{"formula": "Ba4O12SnZr3", "sg": "Im-3m, #229", "xc": "PBE", "CBM effective mass [mₑ]": 0.40}
{"formula": "SrCu2Ge2", "sg": "I4/mmm", "xc": "WC", "N(E) within ~0.2 eV of EF [states/eV per atom]": 0.316}
{"formula": "AlCl3", "case": "2D slab", "xc": "r2SCAN", "softest optical mode frequency at q = 0 (negative if unstable) [cm-1]": 113.4}
{"formula": "GeO6SnZn2", "sg": "R3, #146", "xc": "LDA", "unit-cell edge length a [Å]": 5.121, "c [Å]": 13.68, "crystallographic density Dx [g/cm^3]": 6.705, "mean distance to the closest neighbouring atom [Å]": 1.935}
{"formula": "PtS", "sg": "P42/mmc, #131", "case": "+3% biaxial strain in the (100) plane, other dimensions held", "xc": "PBEsol", "remark": "without LO-TO splitting", "highest Γ-point phonon frequency [cm-1]": 421}
{"formula": "Pt2SiSn", "sg": "Pmn21, #31", "xc": "r2SCAN", "N(E) within ~0.2 eV of EF [states/eV per atom]": 0.266}
{"formula": "BiMnNa", "sg": "P4/nmm, #129", "case": "+0.75% biaxial strain in the (110) plane", "xc": "r2SCAN", "unit-cell edge length a [Å]": 4.544, "c [Å]": 7.688, "crystallographic density Dx [g/cm^3]": 6.002, "mean distance to the closest neighbouring atom [Å]": 3.012, "min. Na–1NN distance [Å]": 3.312, "strain perpendicular to the (110) plane [%]": -0.487, "observed": "unstrained BiMnNa (P4/nmm): a = 4.527, c = 7.672 Å (powder, 16 K, neutron diffraction)"}
{"formula": "CoSb6Te2", "sg": "P-62m", "case": "at 1 GPa", "xc": "LDA", "unit-cell edge length a [Å]": 8.197, "c [Å]": 3.812, "crystallographic density Dx [g/cm^3]": 7.822, "mean distance to the closest neighbouring atom [Å]": 2.858, "min. Te–1NN distance [Å]": 3.256, "first-shell Te bond distance (max.) [Å]": 3.284}